DFT results

- Cu2CdSnS2Se2 in C2, +1.5% biaxial strain in the (001) plane, other dimensions held: DFT-HSE06 calculated band gap 0.88 eV
- GaNbO4 in C2/m, +4.5% biaxial strain in the (010) plane, other dimensions held: DD-r2SCANH+SOC calculated band gap 6.17 eV
- LiGaC in F-43m, on the lattice of LiAlC: DFT-HSE06 calculated band gap 1.68 eV
- LaBN2 in R-3m, -1.5% isotropic strain within the (10-10) plane: MS2 calculated band gap 2.83 eV
- MgGe2HgTe4 in P2/m: DFT-HSE06 calculated band gap 0.00 eV
- RuCo2Ag in P3m1: OFR2 calculated band gap 0.00 eV
- ordered In0.8Ga0.2N in R-3m: CAM-B3LYP calculated band gap 4.13 eV [experiment: In0.8Ga0.2N (alloy, P63mc): band gap 0.98 eV (film, 10 K, photoluminescence)]
- LiBeAs in P6_3mc: DFT-HSE06 calculated band gap 2.00 eV
- rhombohedral LaFeO3 in R-3c, +2.4% isotropic strain within the (0001) plane: DFT-HSE06 (remark: doubtful) calculated band gap 1.94 eV
- La2AsTe in P4/mmm: HISS+SOC calculated band gap 0.00 eV
- SrO2 in Cmcm: DFT (LDA) calculated band gap 2.57 eV
- K4H2ClBr in P2/m, -3% isotropic strain within the (001) plane: r2SCAN+D4 calculated band gap 4.17 eV
- SrGe2Bi in P4/mmm: DFT-HSE06 calculated band gap 0.00 eV
- InGaSSe in P3m1: HSE06+D3(BJ) calculated band gap 1.34 eV
- MgHg4STe4 in Imm2, uniaxially strained by -3% along [001], zero transverse strain: PBEsol+D3 calculated band gap 0.00 eV
- GeTeH2 in Cm: DFT-HSE06 calculated band gap 2.31 eV
- Rb2TlInBr4 in P2/m, using the K2TlInBr4 cell parameters: mTASK calculated band gap 4.97 eV
- scheelite-type BaWO4 in I41/a: optB88-vdW calculated band gap 4.53 eV
- Ta3CuZn2 in P4/mmm: rVV10 calculated band gap 0.00 eV
- ordered Ge0.5Si0.5O2 in Cmmm: TASK calculated band gap 4.96 eV
- La4S2TeSeH4 in C2/m: M06-SX calculated band gap 2.91 eV
- GaBi3SeTe5 in Pm: DFT-HSE06 calculated band gap 0.50 eV
- Nb6Cr in C2/m: BEEF-vdW calculated band gap 0.00 eV
- AuGeAs in R3m, using the AuSiAs cell parameters: DFT (LDA) calculated band gap 0.15 eV